With rev-vdW-DF2, we obtain for monoclinic V2MgS4 (C2/m, No. 12) (with the lattice vectors of MgV2Se4) a magnetic moment per atom of 0.56 μB/atom.
With r2SCAN+rVV10, we obtain for triclinic CrBr2Cl (P1, No. 1) a magnetic moment per atom of 0.75 μB/atom.
Calculations on hexagonal TiSTe (P-6m2, No. 187) (under 3 GPa pressure) with rVV10 yield a magnetic moment per atom of 0.04 μB/atom.
With DFT-HSE06, we obtain for ScCo4Zn (F-43m) a magnetic moment per atom of 1.04 μB/atom.
With DFT-PBEsol, we obtain for Heusler GaIr2Mn a magnetic moment per atom of 1.01 μB/atom.
With SCAN+rVV10, we obtain for tetragonal CoCu2SiSe4 (I-42m, No. 121) a magnetic moment per atom of 0.00 μB/atom.
Calculations on tetragonal MnRb2GeS4 (I-42m, No. 121) with Hartree-Fock yield a magnetic moment per atom of 0.00 μB/atom.
Calculations on orthorhombic PdIrO4 (Cmmm, No. 65) (+1.5% biaxial strain parallel to (001)) with DFT-PBEsol yield a magnetic moment per atom of 0.11 μB/atom.
Calculations on Ru2Co2PtNi (P4/mmm) with DFT-r2SCAN yield a magnetic moment per atom of 1.05 μB/atom.
With DFT-PBEsol, we obtain for CoMn8 (I4/mmm) (on the lattice of CoNi8) a magnetic moment per atom of 0.07 μB/atom.
With MS1, we obtain for orthorhombic VCs2I3F (Immm, No. 71) (+3% [010] uniaxial strain) a magnetic moment per atom of 0.43 μB/atom.
With r2SCAN+rVV10, we obtain for D022 VPt3 (I4/mmm) a magnetic moment per atom of 0.25 μB/atom. When VPt3 (I4/mmm) is measured, the saturation moment per atom is 0.025 μB (4.2 K, high-field magnetization to 150 kOe).
With r2SCAN+D3(BJ), we obtain for ScVSi (P4/nmm) a magnetic moment per atom of 0.20 μB/atom.
Calculations on orthorhombic Cu7Co (Fmmm, No. 69) with DFT-HSE06 yield a magnetic moment per atom of 0.00 μB/atom.
With DFT-r2SCAN, we obtain for hexagonal BiFeV (P6_3/mmc, No. 194) (remark: doubtful) a magnetic moment per atom of 0.98 μB/atom.
With DFT (LDA), we obtain for rhombohedral WVZr2 (R-3m, No. 166) a magnetic moment per atom of 0.00 μB/atom.
With BEEF-vdW, we obtain for cubic Ir7Fe (Fm-3m, No. 225) (under 5 GPa pressure) (remark: not the ground state) a magnetic moment per atom of 0.51 μB/atom.
Calculations on CuAgMnSnSe4 (I-4) with PBEsol+SOC yield a magnetic moment per atom of 0.61 μB/atom.
With DFT-HSE06, we obtain for tetragonal InPt2Fe (P4/mmm, No. 123) (remark: not the ground state) a magnetic moment per atom of 0.92 μB/atom.
With DFT (LDA), we obtain for triclinic FeC2N2S2 (P-1, No. 2) a magnetic moment per atom of 0.00 μB/atom.
Calculations on cubic SnFeMn2 (F-43m, No. 216) with r2SCAN+rVV10 yield a magnetic moment per atom of 2.29 μB/atom. Experiment gives SnFeMn2 (alloy, P63/mmc) a saturation moment per atom of 1.045 μB (5 K, neutron powder diffraction).
With LAK, we obtain for V2TiMoS8 (Pmm2) a magnetic moment per atom of 0.14 μB/atom.
Calculations on cubic RhCo3 (Pm-3m, No. 221) with LDA (VWN) yield a magnetic moment per atom of 1.38 μB/atom.
Calculations on cubic V3HfCo4 (Im-3m, No. 229) with WC yield a magnetic moment per atom of 0.85 μB/atom.